r2SCAN+U predicts that trigonal Ba1 F6 Rb1 V1 [P3m1, No. 156] has a total magnetic moment per atom of 0.2 μ_B/atom.
r2SCAN gives tetragonal Fe4 Pd15 Sb1 [P4/mmm, No. 123] a total magnetic moment per atom of 0.0 μ_B/atom.
r2SCAN gives orthorhombic Fe1 Nb3 Ru2 [Cmmm, No. 65] a total magnetic moment per atom of 0.0 μ_B/atom.
r2SCAN gives tetragonal Al1 Ir3 Sc4 [P4/mmm, No. 123] a total magnetic moment per atom of 0.0 μ_B/atom.
r2SCAN gives monoclinic Ge2 La1 Mn1 [P2₁/m, No. 11] a total magnetic moment per atom of 0.0 μ_B/atom.
r2SCAN predicts that orthorhombic Cu1 Ir1 Ni1 [Cmcm, No. 63] has a total magnetic moment per atom of 0.0 μ_B/atom.
r2SCAN+U predicts that tetragonal Ba1 Cu4 O4 [P4/nbm, No. 125] has a total magnetic moment per atom of 0.2 μ_B/atom.
r2SCAN+rVV10 predicts that orthorhombic Li1 S5 Sn2 U1 [Cmc2₁, No. 36] has a total magnetic moment per atom of 0.0 μ_B/atom.
r2SCAN+rVV10 gives orthorhombic Bi3 Cl4 Gd1 O4 [Pmm2, No. 25] a total magnetic moment per atom of 0.0 μ_B/atom.
r2SCAN gives FePt2 [I4/mmm] a total magnetic moment per atom of 1.3 μ_B/atom.
r2SCAN gives TiMnRhGa [I-4m2] a total magnetic moment per atom of 0.0 μ_B/atom.
r2SCAN gives tetragonal Al2 Co1 Ir2 Mn1 Ti2 [P-4m2, No. 115] a total magnetic moment per atom of 0.2 μ_B/atom.
r2SCAN+U predicts that triclinic Fe2 Na14 O9 [P-1, No. 2] has a total magnetic moment per atom of 0.3 μ_B/atom.
r2SCAN gives monoclinic Li3 Mg2 O6 Os1 [C2/m, No. 12] a total magnetic moment per atom of 0.0 μ_B/atom.
r2SCAN predicts that monoclinic Ni4 Pd2 Pt3 [C2/m, No. 12] has a total magnetic moment per atom of 0.6 μ_B/atom.
r2SCAN predicts that monoclinic Cr1 Li3 Pu2 S6 [C2/m, No. 12] has a total magnetic moment per atom of 0.0 μ_B/atom.
r2SCAN+U+rVV10 gives rhombohedral CrBr₃ a total magnetic moment per atom of 0.8 μ_B/atom. When it is measured, the saturation moment per atom is 0.75 μB (layered rhombohedral, magnetization).
r2SCAN+U predicts that La4FeGa3O12 [P-1] has a total magnetic moment per atom of 0.0 μ_B/atom.
r2SCAN+U predicts that triclinic Cu3 Mn2 O8 [P-1, No. 2] has a total magnetic moment per atom of 0.0 μ_B/atom.
r2SCAN+U+rVV10 predicts that In2V3Cl8 [C2/m] has a total magnetic moment per atom of 0.0 μ_B/atom.
r2SCAN+U+rVV10 predicts that monoclinic Fe2 I8 Tc1 [C2/m, No. 12] has a total magnetic moment per atom of 0.0 μ_B/atom.
r2SCAN+rVV10 predicts that orthorhombic Au1 Cs1 Pu1 Se3 [Cmcm, No. 63] has a total magnetic moment per atom of 0.0 μ_B/atom.
r2SCAN+U+rVV10 gives monoclinic I4 In1 Mn1 Tl1 [P2₁/m, No. 11] a total magnetic moment per atom of 0.0 μ_B/atom.
r2SCAN predicts that rhombohedral Cs2 O12 Pa3 Pt1 [R-3m, No. 166] has a total magnetic moment per atom of 0.0 μ_B/atom.